First-principles data

Within r²SCAN, LiBiO2 in Ibam is found to have a ΔH$_f$ of -1.50 eV per atom.
cubic Co$_2$FeSc in Fm$\bar{3}$m, cubic was studied in r²SCAN, where its ΔH$_f$ equals -0.19 eV per atom.
orthorhombic B$_3$CrNi$_2$ in Cmcm, orthorhombic was studied in PBE, where its ΔH$_f$ equals -0.32 eV per atom.
Within r2SCAN+rVV10, monoclinic CrInRbSe$_3$ in C2/m, monoclinic is found to have a ΔH$_f$ of -0.92 eV per atom.
Within rev-vdW-DF2, rhombohedral Pb$_2$SbTe$_4$Tl in R3m, rhombohedral is found to have a ΔH$_f$ of -0.29 eV per atom.
rhombohedral F$_6$K$_2$RbRh in R3, rhombohedral was studied in r²SCAN, where its ΔH$_f$ equals -2.62 eV per atom.
Fe2CoIr in Imm2 (no spin) was studied in r2SCAN+rVV10, where its ΔH$_f$ equals 0.75 eV per atom.
Within r2SCAN+rVV10, tetragonal F$_4$O$_2$V$_3$ in P4$_1$2$_1$2, tetragonal is found to have a ΔH$_f$ of -3.03 eV per atom.
La2Mo5O2N7 in P4/mmm was studied in r²SCAN, where its ΔH$_f$ equals -1.24 eV per atom.
CaS2 in P63/mmc was studied in HSE06+D3, where its ΔH$_f$ equals -1.35 eV per atom.
Within PBE, SnS in P-6m2 is found to have a ΔH$_f$ of -0.28 eV per atom. In the lab, SnS (Pnma) shows a formation enthalpy of -110 kJ/mol (298 K, thermochemical tables).
Os2Rh2Ir in R-3m was studied in r²SCAN, where its ΔH$_f$ equals 0.05 eV per atom.
CuInGeSe4 in I-4 was studied in HSE06+D3, where its ΔH$_f$ equals -0.45 eV per atom.
triclinic Cl$_3$Co$_8$O$_{17}$P$_4$ in P1, triclinic was studied in HSE06, where its ΔH$_f$ equals -1.89 eV per atom.
Within HSE06, orthorhombic Ag$_3$NaO$_2$ in Ibam, orthorhombic is found to have a ΔH$_f$ of -0.44 eV per atom.
trigonal Cl$_2$Cu$_2$HfS$_2$ in P$\bar{3}$m1, trigonal was studied in r2SCAN+rVV10, where its ΔH$_f$ equals -1.16 eV per atom.
orthorhombic Cd$_3$MnTe$_4$ in Pnma, orthorhombic was studied in r2SCAN+rVV10, where its ΔH$_f$ equals -0.50 eV per atom.
trigonal KSb in P3$_1$21, trigonal was studied in HSEsol, where its ΔH$_f$ equals -0.42 eV per atom. In experiments on KSb (P21/c), the formation enthalpy is -82.42 kJ/mol (298.15 K, National Bureau of Standards selected value).
Within PBE0, double perovskite AgCs$_2$F$_6$In is found to have a ΔH$_f$ of -2.51 eV per atom.
monoclinic Cl$_3$FeOZn in P2$_1$, monoclinic was studied in r2SCAN+U+rVV10, where its ΔH$_f$ equals -1.27 eV per atom.
cubic BiCs$_2$Tl in Fm$\bar{3}$m, cubic was studied in PBE, where its ΔH$_f$ equals -0.13 eV per atom.
Within r2SCAN+rVV10, monoclinic AsCoH$_3$O$_6$ in P2$_1$, monoclinic is found to have a ΔH$_f$ of -1.14 eV per atom.
Within r2SCAN+D4, NO3 in Fmmm (no spin) is found to have a ΔH$_f$ of 0.08 eV per atom.
Within r2SCANh, monoclinic Au$_5$Li$_3$Na$_8$O$_8$ in Pm, monoclinic is found to have a ΔH$_f$ of -1.21 eV per atom.